According to PET-OMat-S (machine-learned potential), Mn2Ir2SnSi (Pmn21) (remark: without LO-TO splitting) has an ω_max(Γ) of 352 cm^-1.
At the DFT (LDA) level, α-aluminum oxide (at 10 GPa) (remark: without LO-TO splitting) shows an ω_max(Γ) of 799 cm^-1. When Al2O3 (corundum, R-3c) at ambient pressure is measured, the highest zone-centre phonon is 751 cm⁻¹ (ceramic, Raman backscattering).
According to vdW-DF2, PtSeTe (P3m1) (at 1 GPa) (remark: doubtful: it relaxed to a cell whose proportions differ from the given one's by over 8%; without LO-TO splitting) has an ω_max(Γ) of 175 cm^-1.
According to PET-MAD-S 1.6 (machine-learned potential), Ge3As4 (P63/m) (remark: without LO-TO splitting) has an ω_max(Γ) of 271 cm^-1.
According to DFT-PBE, eitelite Na2MgC2O6 (at 5 GPa) (remark: without LO-TO splitting) has an ω_max(Γ) of 1435 cm^-1.
According to DFT (LDA), a free-standing 2D crystal of Sb2Se2Te (remark: without LO-TO splitting) has an ω_max(Γ) of 201 cm^-1.
According to SevenNet-0 (machine-learned potential), InTaN2F2 (P-4m2) (remark: without LO-TO splitting) has an ω_max(Γ) of 618 cm^-1.
At the PET-OMAD-S (machine-learned potential) level, HfGe (Fm-3m) (remark: without LO-TO splitting) shows an ω_max(Γ) of 228 cm^-1.
At the DFT-PBEsol level, Mg3Zn2CdS3Se3 (P31m) (under uniaxial strain of +2.4% in the [0001] direction) (remark: without LO-TO splitting) shows an ω_max(Γ) of 337 cm^-1.
At the r²SCAN+rVV10 level, ordered Al0.5Ga0.5N (P3m1) ((11-20) biaxial strain, ε = -1%) (remark: without LO-TO splitting) shows an ω_max(Γ) of 738 cm^-1.
According to MACE-MPA-0 (machine-learned potential), Nb2MoSi6 (C222) (remark: without LO-TO splitting) has an ω_max(Γ) of 396 cm^-1.
At the PBE+D3(BJ) level, tungsten disulfide (P63/mmc) ((0001) biaxial strain, ε = +1%) (remark: without LO-TO splitting) shows an ω_max(Γ) of 434 cm^-1. Experiment gives unstrained WS2 (P63/mmc) a highest zone-centre phonon of 438.3 cm⁻¹ (powder, 300 K, infrared reflectance).
According to DFT-PBEsol, La3YN (Pm-3m) (on the lattice of La3InN) (remark: without LO-TO splitting) has an ω_max(Γ) of 258 cm^-1.
According to SevenNet-l3i5 (machine-learned potential), EuSiN2 (P3m1) (remark: without LO-TO splitting) has an ω_max(Γ) of 926 cm^-1.
At the MACE-MPA-0 (machine-learned potential) level, Mn3Fe5 (Cmm2) (remark: without LO-TO splitting) shows an ω_max(Γ) of 242 cm^-1.
At the PET-OMAD-S (machine-learned potential) level, Ta4C3N (Pm-3m) (remark: without LO-TO splitting) shows an ω_max(Γ) of 635 cm^-1.
According to DFT (LDA), zinc-blende mercury selenide (F-43m) ((001) biaxial strain, ε = -0.75%) (remark: without LO-TO splitting) has an ω_max(Γ) of 136 cm^-1. Experiment gives unstrained HgSe (F-43m) a highest zone-centre phonon of 133 cm⁻¹ (90 K, Raman scattering).
According to PET-OMat-S (machine-learned potential), Ag12Sn3Sb (Pmm2) (remark: without LO-TO splitting) has an ω_max(Γ) of 137 cm^-1.
At the RPBE level, WC-type molybdenum monocarbide (remark: without LO-TO splitting) shows an ω_max(Γ) of 590 cm^-1.
According to DFT (r2SCAN), Sr2TiNbO6 (P4/mmm) ((001) biaxial strain, ε = +3%) (remark: without LO-TO splitting) has an ω_max(Γ) of 642 cm^-1.
At the EAM (force field) level, Co2CuAl (P-6m2) (remark: without LO-TO splitting) shows an ω_max(Γ) of 307 cm^-1.
According to MACE-MPA-0 (machine-learned potential), rutile-type iridium oxide (+1.5% biaxial strain parallel to (110), zero out-of-plane strain) (remark: without LO-TO splitting) has an ω_max(Γ) of 631 cm^-1. As measured, unstrained IrO2 (rutile, P42/mnm) has a highest zone-centre phonon of 752 cm⁻¹ (A1g, highest of Raman-active modes only, Raman scattering).
According to DFT-PBEsol, GaAl3Sb2As2 (Pm) (-1% uniaxial strain along [010]) (remark: without LO-TO splitting) has an ω_max(Γ) of 347 cm^-1.
At the DFT (LDA) level, Co2RuSi (Fm-3m) (remark: without LO-TO splitting) shows an ω_max(Γ) of 268 cm^-1.